Calculated properties

We ran GGA-PBEsol on AgCuAl (C2/m) and found that its incompressibility is 127 GPa. We ran PET-OMat-S (machine-learned potential) on Co4Ge7Si (C2, #5) and found that its incompressibility is 130 GPa. We ran GGA-PBEsol on MgZnO2 (R-3m, #166) and found that its incompressibility is 173 GPa. We ran LDA on ZnI2 (P42/nmc) and found that its incompressibility is 18 GPa. When gamma TiAl is calculated with EAM (force field), the incompressibility is 70 GPa. Measurements on TiAl (γ, P4/mmm) find a bulk modulus of 110 GPa (298 K). When zinc blende GaSb (F-43m, #216) is calculated with r²SCAN, the incompressibility is 52 GPa. Experiment gives GaSb (F-43m) a bulk modulus of 56.9 GPa (zincblende, elastic constants). When C15 YAl2 is calculated with PET-OMat-S (machine-learned potential), the incompressibility is 75 GPa. When it is measured, the bulk modulus is 80 GPa. We ran MACE-MPA-0 (machine-learned potential) on FeCo2Pt (Pmm2, #25) and found that its incompressibility is 192 GPa. We ran GGA-PBE on Zn2STe (R3m, #160) and found that its incompressibility is 53 GPa. We ran MACE-MPA-0 (machine-learned potential) on ScGaN2 (R-3m) (on the lattice of InGaN2) and found that its incompressibility is 134 GPa. When Sn3Si5 (P-43m, #215) is calculated with GFN1-xTB (tight binding), the incompressibility is 73 GPa. When Ru7Co (P4/mmm) is calculated with MACE-MPA-0 (machine-learned potential), the incompressibility is 301 GPa. We ran MACE-MPA-0 (machine-learned potential) on SnGe5N8 (R-3m, #166) and found that its incompressibility is 193 GPa. When L21 Co2MnSb is calculated with r²SCAN, the incompressibility is 181 GPa. When CrTaC2 (P4/mmm, #123) (same cell size and shape as VTaC2) is calculated with GGA-PBE, the incompressibility is 274 GPa. When SnS (Fm-3m, #225) (same cell size and shape as PbS) is calculated with r²SCAN, the incompressibility is 41 GPa. When SnS (Pnma) is measured, the bulk modulus is 36.6 GPa (synchrotron powder XRD under pressure). We ran MACE-MPA-0 (machine-learned potential) on EuZn2PAs (P3m1, #156) and found that its incompressibility is 62 GPa. We ran MACE-MPA-0 (machine-learned potential) on Cu2GeHfO4 (P-3m1, #164) and found that its incompressibility is 130 GPa. We ran LDA on Pb3Si (P-4m2, #115) and found that its incompressibility is 42 GPa. When Au (Fm-3m, #225) is calculated with GGA-PBEsol, the incompressibility is 177 GPa. In the lab, Au (Fm-3m) shows a bulk modulus of 180 GPa (fcc). When CuNiSn (I4/mmm, #139) is calculated with GGA-PBE, the incompressibility is 119 GPa. When WZ InP is calculated with GGA-PBEsol, the incompressibility is 67 GPa. As measured, InP (zincblende, F-43m) has a bulk modulus of 71.1 GPa (single crystal, 300 K, from measured elastic constants, ultrasonic wave velocities). When Sn2Pb3Si3 (R3m, #160) is calculated with PET-OMAD-S (machine-learned potential), the incompressibility is 44 GPa. We ran GGA-PBE on CsCl-type TiRu and found that its incompressibility is 215 GPa. We ran GGA-PBEsol on BaPbZr2O6 (Pmm2, #25) and found that its incompressibility is 144 GPa. When SiC (I2_12_12_1, #24) is calculated with GGA-PBEsol, the incompressibility is 192 GPa. Experiment gives SiC (β (cubic), F-43m) a bulk modulus of 224 GPa. We ran MACE-MPA-0 (machine-learned potential) on CoNiCu2 (P4mm) and found that its incompressibility is 159 GPa. When Ti2N2O (I4/mmm, #139) is calculated with r²SCAN, the incompressibility is 182 GPa. When Ca3ZnO4 (R-3m, #166) is calculated with LDA, the incompressibility is 139 GPa. When MnTi2SnO6 (R3, #146) is calculated with SevenNet-0 (machine-learned potential), the incompressibility is 120 GPa. We ran r²SCAN on Cu2O (Pn-3m, #224) and found that its incompressibility is 127 GPa. Experiment gives it a bulk modulus of 110 GPa (cuprite, 300 K, adiabatic). We ran SevenNet-l3i5+D3(BJ) (machine-learned potential) on cubic perovskite MgTiO3 and found that its incompressibility is 189 GPa. As measured, MgTiO3 (R-3) has a bulk modulus of 161 GPa (single crystal, high-pressure single-crystal X-ray diffraction).